When Sc₃Ta₃Al₂N₂ in Amm2 (uniaxially strained by +2% along [100]) is calculated with DFT (PBEsol), the lattice constant a is 8.785 Å, the b is 3.197 Å, the length of lattice vector c is 10.99 Å, the density ρ is 8.172 g/cm^3, the average distance from each atom to its closest neighbor is 2.293 Å and the minimum first-shell coordination distance d_min of N is 2.140 Å.

We ran DFT (PBEsol) on a free-standing 2D crystal of zirconium disulfide (biaxially strained in plane by -1.5%) and found that its electron affinity (EA) is 5.41 eV.

We ran DFT (PBE) on CrNi₁₅Al₄ in P4/mmm and found that its calculated gap between occupied and unoccupied bands at the sampled k-points (may overestimate the band gap, reported as 0 below 0.1 eV) is 0.00 eV.

We ran DFT (PBEsol) on AlInGa₂O₆ in P3̄m1 (+0.5% equibiaxial strain in (0001)) and found that its electron band mass is 0.24 m_0.

When iron in Fm3̄m is calculated with r2SCAN+SOC (remark: doubtful), the volume per atom is 9.9 Å³ per atom. When it is measured, the volume is 11.58 Å³/atom (diffraction).

We ran PET-OMAD-S (machine-learned potential) on Ag₂CuSn in Pmm2 and found that its bulk modulus B_0 is 102 GPa.

When BVSi₂ in R3m (at p = 4 GPa) is calculated with DFT (PBE), the volume per atom is 12.2 Å³ per atom.

When ZrSnS₄ in P3̄m1 is calculated with PBE+D3(BJ), the density ρ is 4.223 g/cm^3, the average distance from each atom to its closest neighbor is 2.569 Å, the lattice constant a is 3.651 Å, the length of lattice vector c is 11.52 Å and the average Zr-site bond length (6 nearest neighbors) is 2.561 Å.

When rocksalt tantalum carbide in Fm3̄m (uniaxially strained by -1% along [111]) is calculated with LAK, the density of states N(E) averaged over approximately E_F ± 0.2 eV is 0.288 states/eV per atom and the mean magnitude of the group velocity on the Fermi surface is 10.44 10⁵ m/s.

When Ga3AlN4 in P3m1 is calculated with GW (G0W0@PBE), the calculated E_gap is 3.60 eV. As measured, Al0.25Ga0.75N (alloy) has an optical gap of 4.2 eV (film, nanostructure, 10 K, approximate absorption edge, waveguide layer in GaN quantum dot heterostructure, photoluminescence excitation).

We ran DFT (PBEsol) on B2 cobalt monosilicide and found that its total magnetic moment per atom is 0.22 Bohr magnetons per atom.

When Fe₂CoPdNi₄ in Pmmm (uniaxially strained by -2.25% along [010]) is calculated with PET-OMat-S (machine-learned potential), the ΔE vs. the undeformed cell is 2.795 meV atom⁻¹ and the σ_uniaxial (tensile > 0) is -3.350 GPa.